Computed values

Q: What does PBE+D3(BJ) give for TiSnS4 (P3m1, No. 156) (-1% isotropic strain within the (0001) plane)?
A: The calculated Eg (direct) is 0.541 eV.

Q: What does DFT (PBE) give for cuprous phosphide (P-3m1, No. 164)?
A: The cell volume per atom is 12.9 Å³ per atom.
As measured, it has a volume of 13.03 Å³/atom (diffraction).

Task: estimate the DFT (PBEsol) result for Zr3Cu4Ge2 (P-62m, No. 189) (uniaxial strain ∥ [1-100]: +2%).
Answer: cell volume per atom 15.6 Å³ per atom

Q: What does mBJ give for TiSi2O6 (C222, No. 21) (-2.25% isotropic strain within the (100) plane)?
A: The calculated Eg (direct) is 5.219 eV.

Q: What does DFT-LDA give for willemite-II silicon nitride (I-43d, No. 220) (-1% isotropic strain within the (001) plane)?
A: The energy relative to the unstrained structure is 2.121 meV/atom and the average in-plane normal stress (+ tensile, − compressive) is -3.576 GPa.

Q: What does CHGNet 0.3.0 (machine-learned potential) give for cubic SrNbO3?
A: The cell volume per atom is 13.7 Å³ per atom.
When SrNbO3 (Pnma) is measured, the volume is 13.07 Å³/atom (diffraction).

Q: What does PW91 give for LiHg2Si2 (P4/mbm, No. 127)?
A: The cell volume per atom is 20.0 Å³ per atom.

Task: estimate the CHGNet 0.3.0 (machine-learned potential) result for sinoite (disilicon dinitride oxide) (+1% isotropic strain within the (100) plane).
Answer: cell volume per atom 12.4 Å³ per atom
Experiment gives unstrained Si2N2O (Cmc21) a volume of 11.82 Å³/atom (diffraction).

Task: estimate the r2SCAN meta-GGA result for HfSi3C2Ge2 (R3m, No. 160) (remark: doubtful).
Answer: electronic DOS in a window of about ±0.2 eV centered on the Fermi energy 0.337 states/eV per atom

Task: estimate the r2SCAN+rVV10 result for WSeTe (P6_3mc, No. 186).
Answer: calculated density 9.355 g/cc, average nearest-neighbor distance ⟨dNN⟩ 2.605 Å, unit-cell parameter a 3.422 Å, unit-cell parameter c 13.67 Å and ⟨d⟩ from the W site to its 6 NNs 2.633 Å

Q: What does r2SCAN+D3(BJ) give for trigonal tellurium?
A: The bulk modulus B0 is 23 GPa.
When it is measured, the bulk modulus is 19 GPa.

Q: What does PET-OMAD-S+D3(BJ) (machine-learned potential) give for ordered Cd0.5Zn0.5O (P3m1, No. 156) (-2.25% isotropic strain within the (0001) plane)?
A: The cell volume per atom is 13.2 Å³ per atom.

Task: estimate the DFT (PBE) result for ordered In0.875Ga0.125P0.5As0.5 (Pmm2, No. 25) (biaxially strained by +1.6% in the (001) plane, cell otherwise fixed).
Answer: energy relative to the unstrained structure 5.001 meV/atom and average in-plane normal stress (+ tensile, − compressive) 1.796 GPa

Q: What does GLLB-SC give for ordered Mg0.75Zn0.25F2 (Cmmm, No. 65)?
A: The electron effective mass m* is 0.70 mₑ.

Q: What does rev-vdW-DF2 give for tetragonal PbTiO3 (P4mm) (remark: doubtful)?
A: The unit-cell parameter c is 4.208 Å.
Experiment gives it a = 3.904, c = 4.157 Å (295 K, experimental ambient value quoted from Joseph et al.).

Task: estimate the DFT (PBEsol) result for a 2D slab of ordered ZrS0.5Se1.5 (remark: doubtful).
Answer: electron effective mass m* 0.36 mₑ

Task: estimate the DFT (PBE) result for a 2D slab of ordered In0.5Ga0.5Se (remark: doubtful).
Answer: EA 4.56 eV

Q: What does r2SCAN+rVV10 give for Ga4TeSe3 (P3m1) (+1% biaxial strain in the (0001) plane, other dimensions held)?
A: The calculated band gap is 0.65 eV.

Q: What does DFT (PBEsol) give for ordered Cd0.5Hg0.5S (P3m1, No. 156) (under uniaxial strain of +2% in the [0001] direction, other dimensions fixed)?
A: The lowest q = 0 optical phonon frequency ν_opt (minus sign if imaginary) is 34.82 cm⁻¹.

Task: estimate the r2SCAN meta-GGA result for SnSi11 (Cm, No. 8) (pressure: 4 GPa).
Answer: maximum first-shell Sn–neighbour separation r_max 2.533 Å and volume change -4.591 %

Task: estimate the HSE06@PBE result for Sr2HfSnO6 (I4/m, No. 87).
Answer: calculated band gap 5.57 eV

Q: What does r2SCAN meta-GGA give for FeCo2Ni (P-6m2, No. 187) (remark: doubtful: it includes the strain energy of another functional's geometry)?
A: The formation energy is 0.03 eV/atom.

Task: estimate the DFT (PBE) result for FeNi (R-3m, No. 166).
Answer: cell volume per atom 11.4 Å³ per atom
As measured, FeNi (P4/mmm) has a volume of 11.49 Å³/atom (diffraction).

Task: estimate the DFT-LDA result for sodium hydride (Fm-3m, No. 225) (uniaxial strain ∥ [001]: -1.2%) (remark: doubtful).
Answer: directionally averaged hole effective mass (harmonic mean) 1.353 mₑ